PBE run on PtRu2 (#164) finished: mean atomic volume = 14.5 Å^3/atom
revTPSS run on 3C-carborundum (#216) finished: mean atomic volume = 10.3 Å^3/atom; vs experimental value: volume 10.35 Å³/atom (diffraction)
PBEsol run on lithium zirconium nitride (#164), biaxial ε∥ = -1.6%, (0001) plane finished: mean atomic volume = 9.7 Å^3/atom
LDA run on half-Heusler PtMgSb finished: mean atomic volume = 20.1 Å^3/atom
PBE run on rock-salt burnt lime finished: mean atomic volume = 14.1 Å^3/atom; vs experimental value: volume 13.92 Å³/atom (300 K, diffraction)
PET-MAD-S 1.6 (machine-learned potential) run on cubic FeVSb, under 8 GPa finished: mean atomic volume = 15.2 Å^3/atom
PBEsol run on beta1-trinickel silicide, under 1.5 GPa finished: mean atomic volume = 10.3 Å^3/atom
Stillinger-Weber (force field) run on Zn2HgS3 (#119) finished: mean atomic volume = 21.5 Å^3/atom
PBEsol run on ordered Sn0.25Si0.75 (#160) finished: mean atomic volume = 23.3 Å^3/atom
SCAN run on alpha-GeTe (R3m), at 2 GPa finished: mean atomic volume = 25.4 Å^3/atom; vs experimental value: GeTe (Fm-3m) at ambient pressure: volume 27.16 Å³/atom (diffraction)
PET-OMat-S+D3(BJ) (machine-learned potential) run on 2H-SnS2 (P-3m1), at 4.5 GPa finished: mean atomic volume = 20.2 Å^3/atom
PBE run on B1 hafnium(III) nitride, biaxial ε∥ = -2.4%, (110) plane finished: mean atomic volume = 11.2 Å^3/atom; vs experimental value: unstrained HfN (Fm-3m): volume 11.53 Å³/atom (diffraction)
PBEsol run on AuGa2 (Fm-3m), -2.4% uniaxial strain along [001] finished: mean atomic volume = 18.7 Å^3/atom; vs experimental value: unstrained AuGa2 (Fm-3m): volume 18.57 Å³/atom (diffraction)
PBEsol run on Zn2Na (#227) finished: mean atomic volume = 18.0 Å^3/atom
PBEsol run on PbCaLi2O4 (#121) finished: mean atomic volume = 12.2 Å^3/atom
r2SCAN run on fcc copper, biaxial ε∥ = +0.8%, (001) plane finished: mean atomic volume = 11.5 Å^3/atom; vs experimental value: unstrained Cu (Fm-3m): volume 11.58 Å³/atom (diffraction)